DFT results

Task: estimate the r2SCAN with spin–orbit coupling result for Cu2HgSnTe4 in I-42m (remark: The undoped crystal's own electrons and holes change the coefficient by 10 μV/K or more up to 10²⁰ per cm³ at 300 K, up to 10²⁰ at 600 K and up to 10²⁰ at 900 K, and the second set's often at heavier doping and lower temperature too. Those values, of which some even have their sign reversed, hang on the overlap, and on giving electrons and holes the same relaxation time. r2SCAN can close a real gap. HSE06 gives these bands a gap of 0.19 eV).
Answer: undoped Seebeck coefficient (300 K) -7 μV/K, undoped Seebeck coefficient (600 K) -19 μV/K and undoped Seebeck coefficient (900 K) -24 μV/K

Task: estimate the r2SCAN+rVV10 result for CuCrP2S6 in P2_1/c.
Answer: mean on site force constant (Cu) 98 N/m, mean on site force constant (Cr) 173 N/m, mean on site force constant (P) 370 N/m and mean on site force constant (S) 167 N/m

Task: estimate the r2SCAN+rVV10 and r2SCAN result for AuScTe2 in P-421m (remark: signs depend on the cell's orientation).
Answer: piezoelectric strain coefficient (d14) -21.8 pC/N and piezoelectric strain coefficient (d36) -17.8 pC/N

Task: estimate the r2SCAN result for Ga4SnO7 in Pmn2_1.
Answer: nearest neighbours (Ga–O) 1.78 Å and nearest neighbours (Sn–O) 2.18 Å

Task: estimate the r2SCAN result for Sr3LaNb3O12 in R3.
Answer: static permittivity 51.4
Experiment gives Sr3LaNb3O12 (alloy, R-3) a static permittivity of 36 (microwave dielectric measurement).

Task: estimate the r2SCAN+rVV10 and r2SCAN result for Cs3Ho2Br9 in R-3c.
Answer: strongest infrared line 189 cm-1, strongest infrared line's intensity 338 km/mol, total infrared intensity 1026 km/mol and highest polar longitudinal frequency 210 cm-1

Q: What does r2SCAN+rVV10 give for SrAu2SnS4 in I222 (remark: without LO-TO splitting)?
A: The top optical phonon is 347 cm-1.

Q: What does r2SCAN+rVV10 give for Hg2PCl2 in C2/m?
A: The energy of formation is -0.63 eV/atom.

Task: estimate the r2SCAN result for B4TeO8 in C2/c.
Answer: highest phonon frequency 1342 cm-1, highest longitudinal phonon frequency at gamma 1342 cm-1, mean phonon frequency 635 cm-1, Debye temperature of the mean phonon frequency 1219 K, widest phonon gap 0 cm-1 and zero point energy 118.2 meV/atom

Q: What does r2SCAN+U give for MgMnTeO6 in P-31c (at T = 600 K)?
A: The lattice thermal conductivity (a) is 7.6 W/(m K), the lattice thermal conductivity (b) is 7.6 W/(m K) and the lattice thermal conductivity (c) is 3.1 W/(m K).

Q: What does r2SCAN give for BaVO2(AsO4) in P21/c (at 600 K)?
A: The frequency below which heat is carried in 100 nm grains (50%) is 46 cm-1 and the frequency below which heat is carried in 100 nm grains (90%) is 317 cm-1.

Q: What does r2SCAN give for KZnP in P63/mmc (at 300 K)?
A: The lattice thermal conductivity (a) is 8.3 W/(m K), the lattice thermal conductivity (b) is 8.3 W/(m K) and the lattice thermal conductivity (c) is 2.6 W/(m K).

Task: estimate the r2SCAN result for Ca10(AsO4)6Se in P-3.
Answer: mean on site force constant (Ca) 113 N/m, mean on site force constant (As) 815 N/m, mean on site force constant (O) 255 N/m and mean on site force constant (Se) 73 N/m

Q: What does HSE06 give for Nb12MoO33 in P1?
A: The electronic permittivity is 4.70, the refractive index is 2.17, the birefringence is 0.043, the reflectance below the gap is 0.136 and the electronic polarisability is 84.1 Å³ per formula unit.

Task: estimate the r2SCAN with spin–orbit coupling result for Ba3Ge2N2 in P2_1/m (remark: The undoped crystal's own electrons and holes change the coefficient by 10 μV/K or more up to 10²¹ per cm³ at 300 K, up to 10²¹ at 600 K and up to 10²¹ at 900 K, and the second set's often at heavier doping and lower temperature too. Those values, of which some even have their sign reversed, hang on the overlap, and on giving electrons and holes the same relaxation time. r2SCAN can close a real gap. HSE06 gives these bands no gap).
Answer: undoped Seebeck coefficient with scattering by density of states (300 K) -13 μV/K, undoped Seebeck coefficient with scattering by density of states (600 K) -26 μV/K and undoped Seebeck coefficient with scattering by density of states (900 K) -37 μV/K

Q: What does r2SCAN and r2SCAN+rVV10 give for rhombohedral CsGeCl3 in R3m (remark: signs depend on the cell's orientation)?
A: The ions' part of the Pockels coefficient (r51) is -17.8 pm/V, the ions' part of the Pockels coefficient (r33) is -10.6 pm/V, the ions' part of the Pockels coefficient (r22) is 11.2 pm/V and the ions' part of the Pockels coefficient (r13) is -8.45 pm/V.

Q: What does r2SCAN+rVV10 give for Y2TeSe2 in Immm (at 600 K)?
A: The lattice thermal conductivity is 2.2 W/(m K), the isotopically pure lattice thermal conductivity is 2.2 W/(m K), the lattice thermal conductivity in 100 nm grains is 1.8 W/(m K), the lattice thermal diffusivity is 1.7 mm²/s, the isochoric heat capacity is 1.30 MJ/(m³ K) and the heat capacity weighted anharmonic linewidth percent of frequency is 6.9.

Q: What does r2SCAN+rVV10 give for brushite (CaHPO4·2H2O)?
A: The rms displacement at 298 K (Ca, a) is 0.089 Å, the rms displacement at 298 K (Ca, b) is 0.096 Å, the rms displacement at 298 K (Ca, c) is 0.091 Å, the rms displacement at 298 K (H, a) is 0.187 Å, the rms displacement at 298 K (H, b) is 0.156 Å and the rms displacement at 298 K (H, c) is 0.181 Å.

Q: What does HSE06 give for Y4MgCr3O12 in P-1?
A: The electronic permittivity is 4.57, the refractive index is 2.14, the birefringence is 0.094, the reflectance below the gap is 0.132 and the electronic polarisability is 28.5 Å³ per formula unit.

Q: What does r2SCAN give for K5Na(S2O6)2Cl2 in P4/mnc (remark: has imaginary modes; without LO-TO splitting)?
A: The top optical phonon is 1275 cm-1.

Task: estimate the r2SCAN result for Hg4OF6 in P6_3mc.
Answer: rms displacement along one axis at 0 K (Hg) 0.038 Å, rms displacement along one axis at 0 K (O) 0.055 Å and rms displacement along one axis at 0 K (F) 0.072 Å

Task: estimate the r2SCAN+U and HSE06 result for MnP2O8 in C2/c.
Answer: static permittivity 7.2

Task: estimate the HSE06 with spin–orbit coupling result for conduction-band electrons in Bi3AsTe3 in P2_1/m.
Answer: highest power factor over relaxation time (300 K) 18 ×10¹⁰ W/(m K² s), highest power factor over relaxation time (600 K) 53 ×10¹⁰ W/(m K² s) and highest power factor over relaxation time (900 K) 80 ×10¹⁰ W/(m K² s)

Task: estimate the r2SCAN result for Li2EuGeS4 in I-42m (at T = 600 K).
Answer: lattice thermal conductivity within one 100 nm grain (a) 1.1 W/(m K), lattice thermal conductivity within one 100 nm grain (b) 1.1 W/(m K) and lattice thermal conductivity within one 100 nm grain (c) 0.95 W/(m K)